Computed values

Cd2MgS3 (P3m1, trigonal); vdW-DF-cx; hole mass (harmonic mean over directions): 0.400 m_e
wurtzite germanium carbide; PET-OMat-S (machine-learned potential); volume: 12.2 Å³/atom
WAlN2 (P3m1, trigonal); PET-OMAD-S (machine-learned potential); bulk modulus: 252 GPa
Sr3Mn2O7 (I4/mmm, tetragonal); DFT (PBEsol); volume: 11.9 Å³/atom
NaNiO2 (sodium nickel oxide) (Cmcm, orthorhombic), spins alternating (001) planes; DFT-LDA (remark: doubtful: the average over energy may be far from the value at the Fermi level itself, and can even change the other way); density of states within about 0.4 eV of the Fermi level: 0.372 states/eV per atom
Ta2Nb2MoWN6 (P-6, hexagonal); revPBE; density of states within about 0.4 eV of the Fermi level: 0.411 states/eV per atom
FeCoO4, 2D form; DFT-LDA; net moment: 0.50 μB/atom
Cu2PtNiAl4 (P4/mmm, tetragonal); MACE-MPA-0 (machine-learned potential); bulk modulus: 152 GPa
HfZrC2 (R-3m, rhombohedral), -1.5% biaxial strain in the (0001) plane; DFT (PBEsol); density of states within about 0.2 eV of the Fermi level: 0.147 states/eV per atom; energy relative to the unstrained cell: 9.537 meV/atom; mean in-plane stress, positive in tension: -8.251 GPa
Nb2Se3Te (P3m1, trigonal), +1% biaxial strain in the (0001) plane; PBE+D3(BJ); lattice constant a: 3.507 Å; lattice constant c: 12.40 Å; density: 6.919 g/cm³; mean distance to the nearest neighbour: 2.632 Å; shortest distance from Nb to its first shell of neighbours: 2.588 Å; longest distance from Nb to its first shell of neighbours: 2.794 Å
NbWHf2O8 (Immm); DFT (PBE); density of states within about 0.4 eV of the Fermi level: 0.520 states/eV per atom
NaLiTi2O4 (C2/m, monoclinic), -1% biaxial strain in the (001) plane; DFT (PBEsol); density of states within about 0.2 eV of the Fermi level: 0.440 states/eV per atom; energy relative to the unstrained cell: 2.064 meV/atom; mean in-plane stress, positive in tension: -3.132 GPa
In3As2Sb (P3m1), +1.5% uniaxial strain along [11-20]; WC; calculated band gap: 0.00 eV
AlInSb2 (Ima2, orthorhombic); DFT-LDA; density: 5.221 g/cm³; mean distance to the nearest neighbour: 2.675 Å; lattice constant a: 8.850 Å; lattice constant b: 8.848 Å; lattice constant c: 12.52 Å
NiMoP2 (P63/mmc); DFT-LDA; density of states within about 0.2 eV of the Fermi level: 0.287 states/eV per atom
SnGe3O8 (C2/m, monoclinic), -0.5% uniaxial strain along [001]; DFT-LDA; hole mass (harmonic mean over directions): 1.289 m_e; energy relative to the unstrained cell: 0.145 meV/atom; uniaxial stress, positive in tension: -0.847 GPa
Tb2VFeO6 (P2_1/c, monoclinic); PBE+U; volume: 11.7 Å³/atom
BP (boron phosphide) (Fmm2, orthorhombic); rVV10; volume: 16.9 Å³/atom; vs experiment: BP (F-43m): volume 11.68 Å³/atom (diffraction)
rhombohedral antimony (R-3m, rhombohedral), +1% biaxial strain in the (0001) plane; PET-MAD-S 1.6 (machine-learned potential); energy relative to the unstrained cell: 1.497 meV/atom; mean in-plane stress, positive in tension: 0.773 GPa
TaW2Mo3N6 (P3m1, trigonal), +1.5% biaxial strain in the (11-20) plane; DFT (PBEsol); strain normal to the (11-20) plane: -2.046 %
TiHf2NbO8 (P2), +1.5% uniaxial strain along [010], other dimensions held; vdW-DF-cx; net moment: 0.06 μB/atom
Cu2InGaO4 (P-3m1, trigonal), +2.4% biaxial strain in the (10-10) plane, other dimensions held; HSE03; calculated smallest direct gap: 2.203 eV
hexagonal cadmium sulphide, -0.75% biaxial strain in the (0001) plane; SevenNet-0 (machine-learned potential); volume: 26.1 Å³/atom; vs experiment: unstrained CdS (P63mc): volume 25.12 Å³/atom (diffraction)
Cs2CdSe2O6 (R-3m, rhombohedral), +0.75% biaxial strain in the (10-10) plane; DFT-LDA; strain normal to the (10-10) plane: -0.586 %